compound & space group & system & method & remark & result & experiment \\
\hline
B20 RuSi & - & - & PBEsol & doubtful: the gap is so narrow that the bands may be inverted & directionally averaged hole effective mass (harmonic mean) 1.210 m₀ & - \\
ordered In$_{0.5}$Al$_{0.5}$N & P3m1 & - & LDA & - & directionally averaged hole effective mass (harmonic mean) 0.432 m₀ & - \\
wurtzite ZnO & P63mc & - & PBEsol & - & directionally averaged hole effective mass (harmonic mean) 0.409 m₀; polycrystalline shear modulus in the Voigt-Reuss-Hill approximation 39.45 GPa; VRH-averaged elastic modulus E 108.6 GPa; C$_{11}$ 203.1 GPa; C$_{12}$ 126.7 GPa & hole mass 0.59 m_e (wurtzite), shear modulus 44.2 GPa, Young's modulus 127 GPa, C11 209.7 GPa (single crystal, 300 K), C12 121 GPa (wurtzite) \\
ZrPtGe & F$\bar{4}$3m & - & LDA & - & directionally averaged hole effective mass (harmonic mean) 0.385 m₀ & - \\
cubic SrF$_2$ & Fm$\bar{3}$m & - & r²SCAN & - & directionally averaged hole effective mass (harmonic mean) 2.245 m₀ & - \\
K$_2$SrC$_2$O$_6$ & R$\bar{3}$m & - & PBEsol & doubtful & directionally averaged hole effective mass (harmonic mean) 2.507 m₀ & - \\
Lu$_2$VPO$_8$ & I$\bar{4}$m2 & - & WC & - & directionally averaged hole effective mass (harmonic mean) 5.545 m₀ & - \\
AlSb & F$\bar{4}$3m & uniaxial strain ε = +1.5% along [111] & optB88-vdW & - & directionally averaged hole effective mass (harmonic mean) 0.160 m₀; ΔE vs. the undeformed cell 1.839 meV atom⁻¹; stress along the uniaxial loading direction (positive for tension) 1.317 GPa & unstrained AlSb (zincblende, F-43m): hole mass 0.4 m_e (300 K) \\
TiSiC$_2$ & R3m & - & PBE & - & directionally averaged hole effective mass (harmonic mean) 1.429 m₀; polycrystalline shear modulus in the Voigt-Reuss-Hill approximation 68.51 GPa; VRH-averaged elastic modulus E 182.4 GPa; C$_{11}$ 336.9 GPa; C$_{12}$ 103.6 GPa & - \\
BN & F-43m & - & PW91 & - & directionally averaged hole effective mass (harmonic mean) 0.524 m₀ & - \\
B$_2$NP & I$\bar{4}$2d & +1.5% (110) biaxial strain & rVV10 & - & directionally averaged hole effective mass (harmonic mean) 0.640 m₀ & - \\
rock salt BaS & - & -1.5% (111) biaxial strain & GLLB-SC & - & directionally averaged hole effective mass (harmonic mean) 0.678 m₀ & - \\
cristobalite-like BPO$_4$ & - & +1% (100) biaxial strain & r²SCAN & - & directionally averaged hole effective mass (harmonic mean) 3.728 m₀; ΔE vs. the undeformed cell 0.949 meV atom⁻¹; average in-plane stress (σ$_{xx}$ + σ$_{yy}$)/2 (tensile > 0) 2.130 GPa & - \\
zinc-blende CdSe & F-43m & -2.4% uniaxial strain along [001] & rSCAN & - & directionally averaged hole effective mass (harmonic mean) 0.216 m₀; ΔE vs. the undeformed cell 1.243 meV atom⁻¹; stress along the uniaxial loading direction (positive for tension) -0.553 GPa & unstrained CdSe (P63mc): hole mass 0.6 m_e \\
wurtzite BP & P63mc & - & PBEsol & - & directionally averaged hole effective mass (harmonic mean) 0.363 m₀; polycrystalline shear modulus in the Voigt-Reuss-Hill approximation 163.7 GPa; VRH-averaged elastic modulus E 371.8 GPa; C$_{11}$ 412.7 GPa; C$_{12}$ 63.33 GPa & BP (F-43m): shear modulus 136 GPa, Young's modulus 362 GPa (polycrystal, nanoindentation) \\
cubic BAs & F-43m & - & PBE+D2 & - & directionally averaged hole effective mass (harmonic mean) 0.234 m₀ & - \\
cubic AlAs & - & uniaxial strain ε = +0.5% along [001] & LDA & - & directionally averaged hole effective mass (harmonic mean) 0.222 m₀ & - \\
B1 BaTe & - & +2% (110) biaxial strain & mBJ & - & directionally averaged hole effective mass (harmonic mean) 0.482 m₀ & - \\
YGaN$_2$ & P3m1 & - & PBEsol & doubtful & directionally averaged hole effective mass (harmonic mean) 1.696 m₀ & - \\
ordered Mg$_{0.25}$Zn$_{0.75}$Te & I$\bar{4}$2m & - & r²SCAN & - & directionally averaged hole effective mass (harmonic mean) 0.279 m₀ & - \\
rock salt BaSe & - & - & PBE & - & directionally averaged hole effective mass (harmonic mean) 0.497 m₀ & - \\
HgCd$_2$S$_3$ & P3m1 & cell parameters taken from HgZn$_2$S$_3$ & PBEsol & - & directionally averaged hole effective mass (harmonic mean) 0.195 m₀ & - \\
Cs$_2$AgSbCl$_6$ double perovskite & Fm$\bar{3}$m & under 2 GPa pressure & LDA & - & directionally averaged hole effective mass (harmonic mean) 0.353 m₀ & - \\
2H-LiNbS$_2$ & - & - & TASK & - & directionally averaged hole effective mass (harmonic mean) 0.527 m₀ & - \\
zinc-blende InP & F-43m & - & rSCAN & - & directionally averaged hole effective mass (harmonic mean) 0.164 m₀ & hole mass 0.6 m_e (298 K, density-of-states) \\
zinc-blende CdTe & F-43m & +1.2% biaxial strain in the (001) plane & PBE & - & directionally averaged hole effective mass (harmonic mean) 0.122 m₀; ΔE vs. the undeformed cell 1.175 meV atom⁻¹; average in-plane stress (σ$_{xx}$ + σ$_{yy}$)/2 (tensile > 0) 0.425 GPa & unstrained CdTe (zincblende, F-43m): hole mass 0.63 m_e (300 K) \\
CsAu & Pm$\bar{3}$m & - & PBEsol+D3 & - & directionally averaged hole effective mass (harmonic mean) 0.116 m₀ & - \\
B$_4$As$_3$N & P$\bar{4}$3m & - & r²SCAN & - & directionally averaged hole effective mass (harmonic mean) 0.240 m₀; mixing enthalpy with respect to F$\bar{4}$3m BN and F$\bar{4}$3m BAs 481.5 meV atom⁻¹ & - \\
fluorite-type HgF$_2$ & - & - & PBEsol+D3(BJ) & - & directionally averaged hole effective mass (harmonic mean) 2.333 m₀ & - \\
rock salt PbSe & - & +0.75% (001) biaxial strain & PBEsol & doubtful: the gap is so narrow that the bands may be inverted & directionally averaged hole effective mass (harmonic mean) 0.096 m₀ & unstrained PbSe (halite, Fm-3m): hole mass 0.34 m_e \\
rock salt MgO & - & +4.5% [001]/[110] shear strain & PBE+D3(BJ) & - & directionally averaged hole effective mass (harmonic mean) 0.873 m₀; ΔE vs. the undeformed cell 8.571 meV atom⁻¹; shear stress 6.529 GPa & - \\
AlB$_3$N$_4$ & P$\bar{4}$3m & - & vdW-DF & - & directionally averaged hole effective mass (harmonic mean) 0.666 m₀ & - \\